According to r2SCAN with the coupling to phonons, TaPdPt2 in Pmmn has a r2SCAN Sommerfeld coefficient of 5.10 mJ/(mol K²). According to r2SCAN+rVV10, InBi3 intermetallic in Im-3m has a mass density of 9.61 g/cm³, an energy above the lowest-energy combination of other phases of 63 meV/atom, a cohesive energy of the solid of 2.53 eV/atom and an electronic density of states at the Fermi level N(EF) of 0.57 per eV per atom. At the r2SCAN+rVV10 level, the (21-30) surface of GaAl2Si2As3 in P63mc shows an E_surf of 1.1 J m⁻². According to r2SCAN+U, Ni3Pt3Rh4Ir2O18 in Pbam has a mass density of 9.35 g/cm³, an energy above the lowest-energy combination of other phases of 54 meV/atom and an electronic density of states at the Fermi level N(EF) of 0.43 per eV per atom. According to r2SCAN+rVV10, copper platinum oxide (CuPt3O4) in Pmna has a mean atomic volume of 12 Å3/atom. At the optB86b-vdW level, HfSe3 in P21/m shows a mass density of 7.37 g/cm³, an energy above the lowest-energy combination of other phases of -25 meV/atom and an electronic density of states at the Fermi level N(EF) of 0.09 per eV per atom. At the HSE06 hybrid DFT level, zinc beryllium telluride (Zn3Be2Te5) in C2 shows a net spin moment of 0.0 μB per atom. According to r2SCAN meta-GGA, osmium iridium silicide (Os2IrSi4) in I4_1/a has a formation enthalpy of -0.4 eV/atom. According to HSE06 hybrid DFT, Cs3AsTe3 in R3m (temperature: 300) has a HSE06 lattice thermal conductivity κ_lat in the c direction at room temperature from the phonon Boltzmann equation of 0.43 W m⁻¹ K⁻¹. At the r2SCAN+U, with HSE06's ε∞ level, MoBO3 in R-3c shows a maximum zone-center phonon frequency with LO-TO splitting of 1374 cm⁻¹. According to Boltzmann equation in r2SCAN, yttrium iridium oxide (Y6IrO12) in R-3 has a relative coherence contribution to the lattice thermal conductivity at room temperature (BTE, r2SCAN) of 8.11 % and a mean relative phonon linewidth at room temperature (BTE, r2SCAN) of 2.05 %. According to r2SCAN meta-GGA, HfScSiAs in R3m has a mass density of 6.80 g/cm³, an energy above the lowest-energy combination of other phases of 214 meV/atom, a cohesive energy of the solid of 5.49 eV/atom and an electronic density of states at the Fermi level N(EF) of 0.18 per eV per atom. At the r2SCAN+rVV10 level, As4S6 in Fd-3m shows a net spin moment of 0.0 μB per atom. According to r2SCAN meta-GGA, Be5CO5 in Imm2 has a formation enthalpy of -2.5 eV/atom. At the HSE06 hybrid DFT level, BP in P63mc shows a theoretical minimum direct band gap of 3.83 eV, a mass density of 3.00 g/cm³ and an energy above the lowest-energy combination of other phases of -301 meV/atom. When BP (F-43m) is measured, the smallest direct gap is 4.25 eV (film, photo- and electroreflectance). When BP (sphalerite, F-43m) is measured, the density is 2.97 g/cm³ (theoretical (X-ray) density). According to HSE06 hybrid DFT, CsB3Se5 in P212121 has a theoretical minimum direct band gap of 2.69 eV.